DFT results

Within PBEsol, YCo$_{5}$ (space group P6/mmm) is found to have an average DOS within approximately ±0.2 eV of the Fermi level of 1.581 states/eV per atom, an electron spin polarization in an energy window around E$_{F}$ of -75.99 % and a maximum site-projected spin moment of 1.456 μB. Experimentally, it has an ordered moment of 1.77 μB (for Co, polarized neutron diffraction). Within PET-OMat-S (machine-learned potential), VNbCN (space group P3m1) is found to have an incompressibility of 291 GPa. A nanosheet of Hf$_{2}$V$_{2}$S$_{3}$Se$_{5}$ was studied in PBEsol, where its average DOS within approximately ±0.2 eV of the Fermi level equals 0.344 states/eV per atom, its electron spin polarization in an energy window around E$_{F}$ equals 22.30 % and its maximum site-projected spin moment equals 0.925 μB. DyFe4C4 (space group P42/n) was studied in PBE, where its unit-cell edge length a equals 6.969 Å and its lattice constant c equals 3.585 Å.